Simulation summary

SrCd2As2 (P-3m1) / r²SCAN+rVV10 / volumetric mass density: 6.04 g/cm3 / ΔE vs. competing phases: -92 meV atom⁻¹ / cohesive energy (E_coh): 2.93 eV/atom
LaIr2Si2 (P4/nmm) / DFT (r2SCAN) / atomic volume: 17.6 Å3/atom [experiment: LaIr2Si2 (I4/mmm): volume = 17.18 Å³/atom (diffraction)]
Tl3MnO6 (R-3) / hybrid DFT (HSE06) / maximum local moment m_max: 4.13 Bohr magnetons / μ0M: 0.08 T / energy of the lowest non-ferromagnetic order relative to the ferromagnetic state: -13 meV per magnetic atom
Na5Hf2F13 (C2/m) / DFT (r2SCAN) / G: 24 GPa / Young's modulus E: 63 GPa
NbNi (R-3m), (10-11) surface plane / DFT (r2SCAN) / γ_surf: 2.61 J/m²
Sb2Se2S (Pnma) / hybrid DFT (HSE06) / calculated band gap Eg: 1.58 eV [experiment: Sb2Se2S (alloy, Pnma): band gap = 1.25 eV (nanostructure, optical absorption)]
ScNi2Ge3 (I4/mmm) / DFT (r2SCAN) / G: 55 GPa / Young's modulus E: 145 GPa
AlB2-type MnB2 (P6/mmm) / DFT (r2SCAN) / G: 165 GPa / Young's modulus E: 387 GPa